Calculated properties

Task: estimate the DFT-r2SCAN result for TaScO4 (I-4m2, #119).
Answer: shear modulus 58 GPa and Young's modulus 157 GPa

Q: What does DFT-r2SCAN give for ZrScLa2N4 (Imma, #74)?
A: The bulk modulus is 175 GPa.

Task: estimate the DFT-r2SCAN result for the (1 2 1) surface plane of Cu4MgSc5 (P4/m, #83).
Answer: work function 3.60 eV

Q: What does DFT-HSE06 give for Ti2PtO6 (P4_2/mnm, #136)?
A: The theoretical band gap is 2.17 eV.

Q: What does DFT-r2SCAN give for ordered Ge0.6875Si0.3125O2 (Cmmm, #65)?
A: The density is 5.70 g/cm³, the energy above competing phases is 59 meV/atom and the cohesive energy is 5.40 eV/atom.

Q: What does DFT-PBEsol give for ZnCuThBaSi2 (P3m1, #156)?
A: The net moment is 0.00 μB/atom.

Task: estimate the DFT-r2SCAN result for the (1 3 0) surface plane of AgSe (Cmcm, #63).
Answer: work function 5.48 eV

Q: What does a Pourbaix diagram (r2SCAN, with tabulated energies of ions and oxides) give for Ba22Rb2Si8O39 (P4/m, #83) (pH: 7)?
A: The driving force to decompose in water at pH 7 and 1.23 V is 0.54 eV per atom, the share of its atoms other than O and H that dissolve or leave as gas at pH 7 and 1.23 V is 100 % and the volume of the solids with oxygen that it turns into at pH 7 and 1.23 V, over its own is 0.0.